DFT results

At the EV93 level, SiC in P3m1 (-1% uniaxial strain along [1-100]) shows a calculated direct gap E_g,dir of 2.993 eV. Experimentally, unstrained SiC (cubic, F-43m) has a smallest direct gap of 6.0 eV (300 K).
At the r2SCAN meta-GGA level, BaCu2InSe3S in Cm shows a cell volume per atom of 25 Å3/atom.
At the WC level, orthorhombic NiSi in Pnma, no. 62 ([001], [100] shear strain component = +1.8%) shows a mean density of states in a window of roughly ±0.2 eV centred on E_F of 0.278 states/eV per atom.
According to SevenNet-0 (machine-learned potential), CoMn2TaO6 in P1, no. 1 has a cell volume per atom of 12 Å3/atom.
At the TPSS level, Au2CdSnS4 in I-42m, no. 121 shows a calculated E_gap of 0.0 eV.
According to EAM (force field), hcp Fe (+3% uniaxial strain parallel to [1-100]) has a cell volume per atom of 12 Å3/atom. Measurements on unstrained Fe (Im-3m) find a volume of 11.77 Å³/atom (300 K, diffraction).
At the DFT-LDA level, C10H4N4S4 in P21/c, no. 14 (pressure: 4 GPa) shows a CBM effective mass of 2.75 m_e.
According to DFT (PBEsol), La2Pt8NiPd in P6/mmm, no. 191 (biaxial ε_∥ = -1%, (10-10) plane) has a mean density of states in a window of roughly ±0.4 eV centred on E_F of 0.713 states/eV per atom, a total energy per atom referenced to zero strain of 3.626 meV per atom and an average in-plane normal stress (+ tensile, − compressive) of -3.364 GPa.
According to EV93, SbH4Br in P4/nmm, no. 129 has a harmonic mean of the directional hole effective masses of 1.163 m_e.
At the DFT (PBEsol) level, MgCd2HgS4 in I-42m shows an elastic constant C13 of 54.12 GPa, an elastic constant C33 of 73.77 GPa, an elastic constant C44 of 25.47 GPa, an optical transition energy (median) of 5.403 eV, a ν_H of 0.371 and a polycrystalline longitudinal elastic wave velocity v_l of 4.103 km/s.
According to DFT-LDA, Li2PbO3 in Cmc21 (on the lattice of Li2GeO3) has a calculated E_gap of 1.0 eV.
At the HSE06 hybrid DFT level, RbKZnTe in F-43m shows a calculated E_gap of 2.3 eV.
At the PET-MAD-S 1.6 (machine-learned potential) level, Ag8Tl in I4/mmm, no. 139 (remark: without LO-TO splitting) shows an ω_max(Γ) of 139 cm^-1.
At the r²SCANh level, Sr2CrTaO6 in I4/m, no. 87 (remark: not the ground state) shows a magnetic moment of 0.3 μ_B/atom.
According to HSE06 hybrid DFT, K3NaAu2As2 in Pm (at 2 GPa) has a unit-cell parameter a of 5.944 angstrom, a b-axis lattice constant of 5.938 angstrom, a c-axis length of 6.184 angstrom, a mass per unit volume of 5.364 g/cm³, an avg. NN distance r_NN of 2.858 angstrom and a minimum first-shell distance around As of 2.492 angstrom.
At the r2SCAN meta-GGA level, AgTaO3 in C2/m (at 6 GPa) (remark: doubtful) shows a harmonic mean of the directional hole effective masses of 1.641 m_e.
According to PBEsol+DMFT, Cu2FeAl in Fm-3m, no. 225 (remark: not the ground state) has a largest local d moment surviving at long times in the paramagnet of 2.080 μB and a largest instantaneous d-shell moment m_inst of 2.416 μB.
According to DFT-LDA, MgGeS3 in Pnma has a CBM effective mass of 0.44 m_e.
According to HSE06+D3, Bi3SbSeTe5 in Pm, no. 6 (biaxial ε_∥ = +0.5%, (001) plane) has a unit-cell parameter a of 7.495 angstrom, a b-axis lattice constant of 4.328 angstrom, a c-axis length of 10.53 angstrom, a mass per unit volume of 7.333 g/cm³, an avg. NN distance r_NN of 3.016 angstrom and a minimum first-shell distance around Sb of 2.937 angstrom.
According to BLYP, ordered Hg0.25Zn0.75Se in P-4m2, no. 115 has a formation energy per atom of -0.7 eV atom⁻¹.
At the PET-OMat-S (machine-learned potential) level, CaLaMg4Cu4 in P-1, no. 2 shows a formation energy per atom of -0.1 eV atom⁻¹.
According to DFT (PBEsol), Hf2VWC4 in C2/m, no. 12 has a cell volume per atom of 11 Å3/atom.
At the r2SCAN meta-GGA level, CaCdPH in R-3m, no. 166 (remark: without LO-TO splitting) shows an ω_max(Γ) of 1190 cm^-1.
At the PET-OMat-S (machine-learned potential) level, Ca2CdZnSe4 in I-42m, no. 121 (remark: without LO-TO splitting) shows an ω_max(Γ) of 220 cm^-1.
According to DFT (PBEsol), FeCoPt2Ni2 in P-6m2, no. 187 (pressure: 2 GPa) has a magnetic moment of 1.1 μ_B/atom.
According to DFT (PBEsol), IrWO4 in I41md, no. 109 (+1.6% uniaxial strain parallel to [100]) has a mean density of states in a window of roughly ±0.4 eV centred on E_F of 0.531 states/eV per atom, a total energy per atom referenced to zero strain of 2.047 meV per atom and a σ (uniaxial, tension positive) of 3.389 GPa.
According to r2SCAN meta-GGA, Ti3MoC4 in R-3m, no. 166 has a unit-cell parameter a of 3.057 angstrom, a c-axis length of 30.11 angstrom, a mass per unit volume of 5.878 g/cm³ and an avg. NN distance r_NN of 2.163 angstrom.
At the HSE03 level, FeCoPd6 in P4/mmm shows a calculated E_gap of 0.0 eV.
At the N12 level, Ti2Ta3V3 in Immm, no. 71 (pressure: 5 GPa) shows a mean density of states in a window of roughly ±0.2 eV centred on E_F of 1.609 states/eV per atom.
According to DFT (PBEsol), MgMnSn in P4/nmm, no. 129 (spins antiparallel between neighbouring (100) planes) has a mass per unit volume of 5.649 g/cm³ and an avg. NN distance r_NN of 2.767 angstrom.
At the DSH level, Na2TeF6 in P-31c shows a calculated E_gap of 7.8 eV.
At the PBEsol+DMFT level, Zr3Co2Ga3 in P-62m, no. 189 ([1-100], [0001] shear strain component = +2.25%) shows a largest local d moment surviving at long times in the paramagnet of 0.127 μB, a largest instantaneous d-shell moment m_inst of 1.430 μB and a m*/m_band of 1.146.